Simulation summary

Compound, Symmetry, System, lab value, Functional, Remark, Result
VTa2N3, "P-6, no. 174", -, -, r²SCAN+rVV10, -, density of states within about 0.4 eV of the Fermi level 0.247 states/eV per atom
cobalt (Co), -, "slab model of the (0001) surface, about 12 Å thick, with iridium in place of the outermost cobalt", -, PBEsol, -, density of states within about 0.2 eV of the Fermi level 1.039 states/eV per atom; spin polarisation near the Fermi level -21.38 %; largest spin moment on one atom 1.701 μB
Cr2NiTe4, "C2/m, no. 12", -, -, r2SCAN, -, density of states at the Fermi level 0.464 states/eV per atom; spin polarisation near the Fermi level -20.90 %; largest spin moment on one atom 3.180 μB
In2GaPAs2, P1, "neutral Ga vacancy (next to 4 As), 24-atom cell, from the pure elements", -, PBE, -, formation energy 3.16 eV
ordered InSe0.5S0.5, "P-3m1, no. 164", "free-standing 2D crystal, 1-layer", -, r²SCAN+D3(BJ), doubtful, ionization energy 6.41 eV
full-Heusler SnCo2Ti, -, -, volume 13.91 Å³/atom (diffraction), MACE-MPA-0 (machine-learned potential), -, volume 13.9 Å³ per atom
ordered PbS0.5Se0.5 (11-20), "R-3m, no. 166", 8.5 Å thick layer, -, PET-MAD-S 1.6 (machine-learned potential), -, surface energy 0.28 J/m²
GeSb2Se4, R3m, -, -, rev-vdW-DF2, -, volume 26.0 Å³ per atom
ordered Zr0.5Ti0.5Si (100), "Pmn2_1, no. 31", 7.5 Å thick layer, -, PBE, -, work function 3.71 eV
hcp rhodium, -, -, -, LDA, -, density of states within about 0.2 eV of the Fermi level 1.615 states/eV per atom
Li2NaPS4, "I-4, no. 82", "As on the S site, 1 out of 16", -, PBE, -, net spin moment of the cell 1 μB; largest spin moment on one atom 0.278 μB
Sn4Ge2Se3Te3, Pm, "neutral Ge vacancy (next to 1 Se and 5 Te), 24-atom cell, from the pure elements", -, r2SCAN, -, formation energy 0.15 eV
ordered GeS0.5Se0.5, "Pmc2_1, no. 26", "free-standing 2D crystal, 2 ML", -, HSE06@PBE, doubtful, electron affinity 3.23 eV
ZrGeSb (101), "P4/nmm, no. 129", 10.4 Å thick layer, -, MACE-MPA-0 (machine-learned potential), -, surface energy 1.05 J/m²
Pt2Si, I4/mmm, "(100) surface, 11.9 Å film", Pt2Si (I4/mmm): work function 5.6 eV (approximate mid-value of reported values), PBEsol, -, work function 5.27 eV
HfZrPb2O6, "R3m, no. 160", -, -, MACE-MPA-0 (machine-learned potential), -, volume 15.0 Å³ per atom
Nb2Ta4C3, "Cm, no. 8", -, -, PBE, -, theoretical band gap 0.00 eV
PZT 50/50 (Pb2ZrTiO6), "I4mm, no. 107", -, -, LAK, doubtful: the cell and its end members may not have kept one structure, energy of mixing from PbTiO3 and PbZrO3 in the P4mm structure 7.272 meV/atom
OsCaSrH6, "F-43m, no. 216", -, -, MACE-MPA-0+D3(BJ) (machine-learned potential), -, transverse speed of sound in a polycrystal 2.763 km/s; elastic Debye temperature 407.6 K
AlAg2Mg (110), "Fm-3m, no. 225", 9.2 Å thick layer, -, PBE+D3(BJ), doubtful: it includes the strain energy of another functional's geometry, surface energy 1.29 J/m²
Pd4SiGe3, P21/m, -, -, PBEsol, -, formation energy -0.54 eV per atom
WSiC2 (11-20), "P6_3mc, no. 186", 7.7 Å thick layer, -, PBEsol, -, surface energy 2.18 J/m²
hcp aluminum, -, -, -, PW91, -, density of states within about 0.4 eV of the Fermi level 0.411 states/eV per atom
SnPt2Se6, C2/m, "sheet, 1 layer", -, r²SCAN+rVV10, -, theoretical band gap 1.21 eV